First-principles data

formula  space group  system  method  computed band gap [eV]  experimental value
HgBe2Te3  Cc  -  DFT-HSE06  2.12  -
Na15SrO(CN2)7(OH)  Cm  -  DFT-HSE06  4.53  -
AlSi2C2N  Cmc2_1  -  DD-RSH-CAM  4.49  -
PbInCl3  Pnma  -  DFT-HSE06  3.26  -
RbNa2Bi3Te3S3  C2/m  -  DFT-HSE06  1.82  -
Ta48PdSi15  P1  -  DFT-r2SCAN  0.00  -
GeO2  R-3  -  DFT-HSE06  5.67  GeO2 (rutile, P42/mnm): band gap = 4.6 eV (single crystal, spectroscopic ellipsometry)
Cs4Li2SiAs2Te2  P2/c  -  r2SCAN+rVV10  1.45  -
In2HfBr6  Fm-3m  -  DFT-HSE06  3.91  -
Ca15Ge9O32  P1  -  DFT-HSE06  3.71  -
Sr2Ni2GeP  P2_1  -  DFT-r2SCAN  0.00  -
γ-InSe  R3m  -  HSE06 with spin-orbit coupling  1.12  band gap = 1.32 eV (rhombohedral, indirect)
Y5As4Te  Immm  -  r2SCAN+rVV10  0.00  -
CsAlTe2  I4/mcm  -  HSE06+D3  2.64  -
Bi6Zn2Te4Se2S5  P-3m1  -  DFT-HSE06  0.53  -
GaVSiO5  Pnma  -  DFT-HSE06  3.31  -
Pb2Hf2Ge11O30  C2/m  -  DFT-HSE06  2.67  -
Mg11InSe8S4  P1  non-spin-polarized  HSEsol  1.37  -
α-Ge3N4  -  -  DFT-HSE06  3.86  -
Sc7GeS5  Cmcm  -  r2SCAN+rVV10  0.00  -
HgC12F23  P-1  -  DFT-HSE06  5.20  -
K3La2V3O12  C2/c  -  G0W0 with spin-orbit coupling  6.21  -
CuIn2(AsF6)F8  P-1  -  HSE06+D3  2.90  -
Na4Sn3GeP4  P3m1  -  r2SCAN+rVV10  0.87  -